Simulation summary

rev-vdW-DF2 gives Bi on the Pt site (site 2 of 3) in trigonal Pt3Se4Te2 (space group P3m1) (on 1 of 12 sublattice sites) a density of states within about 0.4 eV of the Fermi level of 0.317 states/eV per atom. r²SCAN gives tetragonal LaCu2Sn2 (space group P4/nmm) a density of states within about 0.4 eV of the Fermi level of 0.345 states/eV per atom. GGA-PBEsol gives a neutral Nb-site vacancy in orthorhombic Nb2VSi6 (space group C222) (36-atom host supercell) a density of states within about 0.4 eV of the Fermi level of 0.357 states/eV per atom. LDA gives monoclinic PdNi3Si4 (space group Pm) a density of states within about 0.4 eV of the Fermi level of 0.287 states/eV per atom. GGA-PBEsol gives Y substituting for Lu in rock-salt LuS (space group Fm-3m) (1 in 16) a density of states within about 0.4 eV of the Fermi level of 0.390 states/eV per atom. r²SCAN gives In on the Ag site (next to 9 Ag and 3 Al) in rhombohedral Ag4Al (space group R-3m) (3.57% In doping) a density of states within about 0.4 eV of the Fermi level of 0.273 states/eV per atom. PBE+D2 predicts that the neutral Li interstitial in trigonal GaAlNAs (space group P3m1) (32-atom host supercell) has a density of states within about 0.4 eV of the Fermi level of 0.116 states/eV per atom. GGA-PBE gives hexagonal La7Ni3 (space group P63mc) a density of states within about 0.4 eV of the Fermi level of 1.181 states/eV per atom. GGA-PBE predicts that a neutral In-site vacancy (3-fold site) in rhombohedral In2NAs (space group R3m) (-2% biaxial strain in the (0001) plane of the ordered structure, 28-atom supercell) has a density of states within about 0.4 eV of the Fermi level of 0.230 states/eV per atom. rev-vdW-DF2 predicts that a neutral Hf vacancy in HfTiSe4 (space group P-3m1) (24-atom cell) has a density of states within about 0.4 eV of the Fermi level of 0.516 states/eV per atom. r2SCAN+SOC gives a neutral Ti self-interstitial in hexagonal WTiC2 (space group P-6m2) (32-atom host supercell) a density of states within about 0.4 eV of the Fermi level of 0.355 states/eV per atom. GGA-PBE predicts that Cl substituting for C in NbMoCN (space group P3m1) (1 in 9) has a density of states within about 0.4 eV of the Fermi level of 0.394 states/eV per atom. GGA-PBEsol gives hexagonal SrCuSb (space group P63/mmc) a density of states within about 0.4 eV of the Fermi level of 0.247 states/eV per atom. r2SCAN+D3(BJ) predicts that tetragonal CaCdSn4Cu2O8 (space group I4mm) (remark: doubtful) has a density of states within about 0.4 eV of the Fermi level of 0.220 states/eV per atom. GGA-PBEsol predicts that rammelsbergite (nickel diarsenide) has a density of states within about 0.4 eV of the Fermi level of 0.369 states/eV per atom. GGA-PBE gives a neutral H interstitial in CoNiAl2 (space group P4/mmm) (32-atom cell) a density of states within about 0.4 eV of the Fermi level of 0.477 states/eV per atom, a spin polarisation near the Fermi level of 4.36 % and a largest spin moment on one atom of 0.584 μB. GGA-PBEsol predicts that RuRh (space group P4/mmm) has a density of states within about 0.4 eV of the Fermi level of 1.081 states/eV per atom, a shear modulus (Hill average) of 200.8 GPa, a Young's modulus (Hill average) of 499.1 GPa, a Poisson's ratio (Hill average) of 0.243, a longitudinal speed of sound in a polycrystal of 6.839 km/s and a transverse speed of sound in a polycrystal of 3.987 km/s. LAK predicts that Cl on the N site (site 1 of 4) in monoclinic Hf6ZrN7 (space group C2/m) (7.14% Cl doping) has a density of states within about 0.4 eV of the Fermi level of 0.275 states/eV per atom. GGA-PBEsol predicts that the neutral H interstitial in L12 VIr3 (32-atom host supercell) has a density of states within about 0.4 eV of the Fermi level of 0.657 states/eV per atom. AM05 gives a neutral N-site vacancy in tetragonal Zr2TaC2N (space group I4/mmm) (30-atom host supercell) a density of states within about 0.4 eV of the Fermi level of 0.274 states/eV per atom. LDA gives a neutral Ag-site vacancy in tetragonal Mg6AuAg (space group P4/mmm) (32-atom host supercell) a density of states within about 0.4 eV of the Fermi level of 0.342 states/eV per atom. When Ru (P63/mmc) is measured, the product of resistivity and mean free path is 5.06 10⁻¹⁶ Ω m² (film, by Fuchs' model, Fuchs-Sondheimer fit of resistivity against thickness). r2SCAN+rVV10 gives cubic Ru (elemental ruthenium) (space group Fm-3m) a density of states within about 0.4 eV of the Fermi level of 1.050 states/eV per atom, a Drude plasma energy (mean over directions) of 10.78 eV and a resistivity times mean free path, ρλ (mean over directions) of 3.506 10⁻¹⁶ Ω m². r²SCAN predicts that neutral Nb on the Ru site in Heusler NbRu2Al (32-atom host supercell) has a density of states within about 0.4 eV of the Fermi level of 0.321 states/eV per atom. optB86b-vdW gives Sn substituting for Ga in YGa2 (space group P6/mmm) (6.25% Sn) a density of states within about 0.4 eV of the Fermi level of 0.422 states/eV per atom. r²SCAN predicts that CaMg2 (space group P63/mmc) (remark: doubtful) has a density of states within about 0.4 eV of the Fermi level of 0.655 states/eV per atom. PBE+D3(BJ) gives a neutral Se-site vacancy (site 1 of 2) in monoclinic Pt3S2Se4 (space group C2/m) (27-atom host supercell) (remark: doubtful) a density of states within about 0.4 eV of the Fermi level of 0.267 states/eV per atom. LDA predicts that a neutral N-site vacancy (site 1 of 3) in orthorhombic ordered Zr0.25Ti1.75N (space group Amm2) (24-atom host supercell) has a density of states within about 0.4 eV of the Fermi level of 0.673 states/eV per atom. LDA gives D023 zirconium trialuminide (space group I4/mmm) a density of states within about 0.4 eV of the Fermi level of 0.276 states/eV per atom. GGA-PBEsol gives Ge on the Al site (5-fold site) in tetragonal SrAl4 (space group I4/mmm) (12.5% Ge doping) a density of states within about 0.4 eV of the Fermi level of 0.358 states/eV per atom. GGA-PBEsol gives O on the F site in tetragonal Cu2NF (space group P-4m2) (12.5% O doping) a density of states within about 0.4 eV of the Fermi level of 0.371 states/eV per atom. GGA-PBEsol predicts that a neutral Mo-site vacancy in cubic HfMo2 (space group Fd-3m) (24-atom host supercell) has a density of states within about 0.4 eV of the Fermi level of 0.778 states/eV per atom. optB86b-vdW predicts that neutral Si on the Co site (site 2 of 2) in orthorhombic TiVCo2Si2 (space group Pmn21) (24-atom host supercell) has a density of states within about 0.4 eV of the Fermi level of 0.747 states/eV per atom.